Calculated properties

| formula | symmetry | system | theory | computed band gap Eg [eV] | experiment |
|---|---|---|---|---|---|
| Ba₂BiTaO₆ | C2/m | under uniaxial strain of -1.5% in the [010] direction | HSE06 | 3.43 | Ba2BiTaO6 (R-3): band gap 3.2 eV (film, 40 nm, optical absorption) |
| powellite (CaMoO₄) | - | +6.75% [110]/[001] shear strain | GW (G0W0@PBE) | 5.58 | unstrained CaMoO4 (tetragonal scheelite, I41/a): band gap 4.5 eV (single crystal, optical absorption) |
| C8H4N2S2 | P21/c | at 6 GPa | rVV10 | 2.35 | - |
| Ca₂MgSi₂S₇ | P4̄2₁m | - | r²SCAN | 3.46 | - |